crystal & space group & case & method & volume [Å³ per atom] & experiment \\
\hline
VPtAl & P6$_{3}$/mmc, hexagonal & NSP calculation & GGA-PBEsol & 14.1 & - \\
B1 germanium carbide & - & - & GFN1-xTB (tight binding) & 10.6 & - \\
CaNi4Ga3 & R-3m & - & r²SCAN & 14.7 & - \\
silver metasilicate (Ag$_{2}$SiO$_{3}$) & P2$_{1}$2$_{1}$2$_{1}$, orthorhombic & biaxially strained by -0.75% in the (001) plane & SevenNet-l3i5 (machine-learned potential) & 14.0 & unstrained Ag2SiO3 (P212121): volume = 13.35 Å³/atom (diffraction) \\